[MVS] CuP2MoSe6 (#5): net magnetic moment μ = 0.3 μ_B/atom
[DFT (PBEsol)] Fe4MnAl2 (#166), 2 GPa: net magnetic moment μ = 1.4 μ_B/atom
[optPBE-vdW] CaMnO2 (#123), ↑↓↑↓ spin order: net magnetic moment μ = 0.0 μ_B/atom
[DFT (PBEsol)] Ru3Si (#225): net magnetic moment μ = 0.4 μ_B/atom
[LDA (VWN)] L10 FePd, moments aligned in the same direction: net magnetic moment μ = 1.6 μ_B/atom; vs measured: Fe0.5Pd0.5 (alloy, Fm-3m): saturation moment per atom = 1.586 μB
[DFT (PBEsol)] Fe3Co4Ga2 (P-3m1): net magnetic moment μ = 1.4 μ_B/atom
[r2SCAN meta-GGA] UPd2Si2 (I4/mmm), +2.4% biaxial strain in the (001) plane (remark: doubtful: the cell isn't fully relaxed): net magnetic moment μ = 0.0 μ_B/atom
[mBEEF] Fe2WCSn (#123), -1% equibiaxial strain in (001): net magnetic moment μ = 0.8 μ_B/atom
[BEEF-vdW] Co3Ni3Cu2 (#31), applied [010]–[100] shear of +2.25%: net magnetic moment μ = 0.8 μ_B/atom
[v2-sregTM] Ti2CoAu (#123): net magnetic moment μ = 0.3 μ_B/atom
[DFT (PBEsol)] TiF3 (Pm-3m): net magnetic moment μ = 0.2 μ_B/atom
[MS0] NiCu3O6 (#65): net magnetic moment μ = 0.4 μ_B/atom